[HISS] Ruddlesden–Popper Ti2Sr3O7: calculated largest energy gap near the Fermi level = 4.253 eV, calculated HOMO-LUMO gap = 4.253 eV [lab value: band gap 3.2 eV (layered perovskite)]
[AM05] KNa2PO3S [Cm], neutral S-on-P antisite, 32-atom cell (remark: doubtful): calculated largest energy gap near the Fermi level = 1.747 eV
[DFT-HSE06] AlGa3In2N6 [R3]: calculated largest energy gap near the Fermi level = 2.497 eV, calculated HOMO-LUMO gap = 2.497 eV
[PBEsol+D3(BJ)] GaIn2Se3 [C2/m], substitutional Si on the In site (next to 1 In and 3 Se), substituted fraction x = 1/12: calculated largest energy gap near the Fermi level = 0.891 eV, calculated HOMO-LUMO gap = 0.000 eV
[TM] chalcopyrite CuBS2: calculated largest energy gap near the Fermi level = 1.706 eV, calculated HOMO-LUMO gap = 1.706 eV [lab value: band gap 3.61 eV (powder, UV-Vis diffuse reflectance)]
[DFT-HSE06] NaH3PNO3 [P63], Sr substituting for Na, 1 in 6 (remark: doubtful: the cell isn't fully relaxed): calculated largest energy gap near the Fermi level = 6.484 eV, calculated HOMO-LUMO gap = 0.000 eV
[DFT-PBEsol] Nb2SrBa3O9 [P-3m1], substitutional Re on the Nb site, with 25% rhenium: calculated largest energy gap near the Fermi level = 1.846 eV, calculated HOMO-LUMO gap = 0.000 eV
[evGW0@PBEsol] In3Ga3Al2P8 [Pm], neutral In-on-Al antisite (site 2 of 2), 32-atom cell: calculated largest energy gap near the Fermi level = 1.799 eV, calculated HOMO-LUMO gap = 1.799 eV
[B1WC] Cu2ScYO4 [P-3m1], substitutional Zn on the Cu site, substituted fraction x = 1/8: calculated largest energy gap near the Fermi level = 2.107 eV, net spin magnetisation per cell = 1 μ_B, max. atomic spin moment ms = 0.186 μ_B
[DFT-HSE06] ZnKRbGe [Amm2]: calculated largest energy gap near the Fermi level = 0.814 eV, calculated HOMO-LUMO gap = 0.814 eV
[r2SCAN+D3(BJ)] Ca2GeS4 [P21], neutral Ca vacancy (site 1 of 2), 28-atom cell: calculated largest energy gap near the Fermi level = 2.469 eV, calculated HOMO-LUMO gap = 2.469 eV
[DFT-HSE06] Zn2Hg2SeTe3 [P-4m2], substitutional As on the Te site (next to 2 Hg and 2 Zn), substituted fraction x = 1/12: calculated largest energy gap near the Fermi level = 0.557 eV, calculated HOMO-LUMO gap = 0.000 eV